DFT results

[MVS] In3 La2 S6 Y1 in C2/m, monoclinic, (010) in-plane biaxial strain of +0.75%: calculated VBM–CBM gap = 1.6 eV
[mBEEF] La1 Mn1 O6 Sb1 in P312, trigonal, (0001) in-plane biaxial strain of +1%: magnetic moment per atom = 0.3 μB/atom
[optB88-vdW] Br4 Cu1 Ga1 in I-4, tetragonal (remark: doubtful: it relaxed to a cell whose proportions differ from the given one's by over 8%): volume = 29 Å³/atom
[EAM (force field)] Fe6 Ni2 Pt1 in P-3m1, trigonal: bulk modulus B0 = 142 GPa
[r²SCAN] Gd1 K1 Te2 in R-3m, rhombohedral, uniaxially strained by +0.5% along [1-100]: magnetic moment per atom = 1.8 μB/atom
[GGA-PBEsol] Pt2 S4 Ta1 Te2 in C2/m, monoclinic, (001) in-plane biaxial strain of +4.5%: calculated VBM–CBM gap = 0.0 eV
[r²SCAN] HfTi3CrC5 in R3m, -2.25% biaxial strain in the (0001) plane: volume = 10 Å³/atom
[TM] Al3 S1 Se3 in R-3m, rhombohedral: volume = 20 Å³/atom
[GFN1-xTB (tight binding)] Nb2 S4 Se2 W1 in P3m1, trigonal, (0001) in-plane biaxial strain of +3% (remark: doubtful: it relaxed to a cell whose proportions differ from the given one's by over 8%): D(E) averaged from about 0.2 eV below to about 0.2 eV above EF = 1.075 states/eV per atom, energy relative to the unstrained structure = 15.05 meV/atom, average in-plane normal stress (+ tensile, − compressive) = 4.226 GPa
[r²SCAN] Bi1 Fe2 Pd9 in I4/mmm, tetragonal, I4/mmm-type order, 67% pairs of dissimilar atoms (remark: not the ground state): volume = 15 Å³/atom
[r2SCAN+SOC] Sc5OsPd4 in P4/mmm: D(E) averaged from about 0.2 eV below to about 0.2 eV above EF = 0.485 states/eV per atom
[LDA] Pb1 S2 Se2 W1 in P-3m1, trigonal: heat of formation = -0.1 eV/atom
[GGA-PBEsol] Mo1 Nb2 Si2 in P4/mbm, tetragonal: calculated VBM–CBM gap = 0.0 eV
[v2-sregTM] Mo1 P2 V1 in P-3m1, trigonal: D(E) averaged from about 0.4 eV below to about 0.4 eV above EF = 0.526 states/eV per atom
[HSE] Mn5 Pt1 in Cmmm, orthorhombic, applied [001]–[100] shear of +1.12%: magnetic moment per atom = 0.0 μB/atom
[GGA-PBEsol] SrPdSn4 in Cmcm: D(E) averaged from about 0.4 eV below to about 0.4 eV above EF = 0.458 states/eV per atom
[HISS] Co1 Mg1 Ni3 O8 in R-3m, rhombohedral, (11-20) in-plane biaxial strain of +1.5% (remark: doubtful: the cells may differ in a second way, such as a distortion that only some of them made, so their differences needn't come from the stated change): D(E) averaged from about 0.4 eV below to about 0.4 eV above EF = 0.320 states/eV per atom, energy relative to the unstrained structure = -0.877 meV/atom, average in-plane normal stress (+ tensile, − compressive) = 3.060 GPa
[LDA] zinc carbodiimide in P63/mmc, hexagonal: lowest Γ-point phonon frequency excluding acoustic modes (imaginary reported as negative) = 32.58 cm-1
[HSE] Ga2Se2Te in I41md, +0.75% biaxial strain in the (001) plane: lattice constant a = 7.404 Å, cell length c = 10.84 Å, ρ_calc = 4.749 g/cm³, nearest-neighbor distance averaged over all atoms = 2.458 Å, shortest Te nearest-neighbour distance = 2.573 Å, longest Te bond length in the first coordination shell = 2.573 Å; vs lab value: unstrained Ga2Se2Te (I41md): a = 7.261, c = 10.72 Å (diffraction)
[r²SCAN] Ru2 Ta1 in P6422, hexagonal: lattice constant a = 4.827 Å, cell length c = 6.811 Å, ρ_calc = 13.88 g/cm³, nearest-neighbor distance averaged over all atoms = 2.651 Å, shortest Ta nearest-neighbour distance = 2.651 Å, longest Ta bond length in the first coordination shell = 2.812 Å
[LDA] In2 Pb3 S3 Te3 in R3m, rhombohedral (remark: doubtful: it includes the strain energy of another functional's geometry): heat of formation = -0.4 eV/atom
[r2SCAN+rVV10] B5 Ga1 N4 P2 in P-6m2, hexagonal: ρ_calc = 2.690 g/cm³, nearest-neighbor distance averaged over all atoms = 1.687 Å, lattice constant a = 2.894 Å, cell length c = 20.58 Å, mean distance between the gallium site and the 3 closest atoms = 1.671 Å
[HSE06+D3(BJ)] C6H8Al2O4 in P-1, triclinic: effective mass of electrons = 0.79 mₑ
[PET-OMat-S (machine-learned potential)] Fe2 In2 Sb1 Te3 in Imm2, orthorhombic: volume = 26 Å³/atom